Computed values

Crystal, Space group, Method, Remark, Result, experiment
alpha-Li2IrO3, C2/m, HSEsol, -, ΔHf -1.48 eV/atom, -
rubidium zirconium fluoride Rb2ZrF6, P-3m1, r2SCAN0, without LO-TO splitting, highest Γ-point phonon frequency 594 cm⁻¹, -
spinel CdCr2Se4, -, MS2, -, ΔHf -0.74 eV/atom, -
C54-TiSi2, -, OFR2, -, rigidity modulus μ of the isotropic aggregate 118 GPa; isotropic Young's modulus 279 GPa; aggregate Poisson's ratio 0.186; elastic stiffness coefficient c11 330 GPa; elastic stiffness coefficient c12 26.4 GPa; elastic stiffness coefficient c13 87.4 GPa, "shear modulus = 116.9 GPa (single crystal, Hill average of Nakamura's measured elastic constants), Young's modulus = 244 GPa (polycrystal, nanoindentation at 50 mN), Poisson's ratio = 0.24"